First-principles data

When P-site Sb (SbP) (site 3 of 5) in GaAl5P5As in Pm (1 of 10 replaced) is calculated with r2SCAN, the calculated widest band gap in the vicinity of the Fermi level is 1.355 eV and the calculated E_LUMO − E_HOMO is 1.355 eV.
We ran HSE06 on chalcopyrite MgSiP2 in I-42d and found that its calculated widest band gap in the vicinity of the Fermi level is 1.991 eV and its calculated E_LUMO − E_HOMO is 1.991 eV. Measurements on it find a band gap of 2.2 eV.
When a sheet of Pt2S3Se is calculated with GFN1-xTB (tight binding), the calculated widest band gap in the vicinity of the Fermi level is 1.313 eV and the calculated E_LUMO − E_HOMO is 1.313 eV.
When B-site Sn (SnB) (site 1 of 2) in beta-MnB4O7 (1 of 16 replaced) is calculated with EV93, the calculated widest band gap in the vicinity of the Fermi level is 1.021 eV and the calculated E_LUMO − E_HOMO is 0.906 eV.
When Ag substituting for Sb in rhombohedral Sb2Te3 in R-3m (1 in 14) is calculated with HSE06+D3(BJ) (remark: doubtful: the k-mesh, or the interpolation on it, may be too coarse), the calculated widest band gap in the vicinity of the Fermi level is 0.310 eV. Measurements on undoped Sb2Te3 (layered quintuple-layer structure, R-3m) find a band gap of 0.2 eV (scanning tunneling spectroscopy).
When S-site Se (SeS) in a sheet of ZrS2 (Se doping level: 5.56%) is calculated with r2SCAN, the calculated widest band gap in the vicinity of the Fermi level is 1.532 eV and the calculated E_LUMO − E_HOMO is 1.532 eV.
When N-site As (AsN) in cubic Hf3N4 in I-43d (1 of 16 replaced) is calculated with HSE06 (remark: doubtful: this method may have relaxed the cell to another structure than the given one), the calculated widest band gap in the vicinity of the Fermi level is 1.784 eV and the calculated E_LUMO − E_HOMO is 1.784 eV. In the lab, undoped Hf3N4 (cubic Th3P4 type, I-43d) shows a band gap of 1.8 eV (nearly direct; spectroscopy combined with theory, soft X-ray spectroscopy).
When MgBi2F12 in P-1 is calculated with evGW@r²SCAN (remark: doubtful), the calculated widest band gap in the vicinity of the Fermi level is 7.488 eV.
When Mg-site Se (SeMg) in Mg2C in Fm-3m (Se doping level: 2.5%) is calculated with r2SCAN, the calculated widest band gap in the vicinity of the Fermi level is 0.918 eV and the calculated E_LUMO − E_HOMO is 0.918 eV.
We ran HSE06 on Mg-site Zn (ZnMg) in chalcopyrite MgGeAs2 (1 of 8 replaced) and found that its calculated widest band gap in the vicinity of the Fermi level is 1.378 eV and its calculated E_LUMO − E_HOMO is 1.378 eV.
We ran HSE06 on a neutral In-on-Ga antisite (site 2 of 2) in InGa3As2Sb2 in Cmm2 (32-atom cell) and found that its calculated widest band gap in the vicinity of the Fermi level is 0.360 eV and its calculated E_LUMO − E_HOMO is 0.360 eV.
When Br-site Se (SeBr) (next to 2 In and 4 K) in K4InBr5 in I4/m (1 of 20 replaced) is calculated with HSE06, the calculated widest band gap in the vicinity of the Fermi level is 2.751 eV and the calculated E_LUMO − E_HOMO is 0.000 eV.
When Mo-site Ta (TaMo) in Chevrel-phase Mo3Se4 (1 of 12 replaced) is calculated with HSE06, the calculated widest band gap in the vicinity of the Fermi level is 0.234 eV and the calculated E_LUMO − E_HOMO is 0.000 eV. Measurements on undoped Mo3Se4 (Chevrel phase, R-3) find a band gap of 0 eV (a metal, no gap).
When YSbS3 in P21/m is calculated with OFR2, the calculated widest band gap in the vicinity of the Fermi level is 0.838 eV and the calculated E_LUMO − E_HOMO is 0.838 eV.
We ran HSEsol on AgAlO2 in Pna21 and found that its calculated widest band gap in the vicinity of the Fermi level is 2.274 eV and its calculated E_LUMO − E_HOMO is 2.274 eV. In experiments on it, the band gap is 2.95 eV (powder).
We ran HSE06 on a neutral missing Si atom (VSi) in Hg2SiTe4 in I-42m (supercell of 35 atoms) and found that its calculated widest band gap in the vicinity of the Fermi level is 0.526 eV.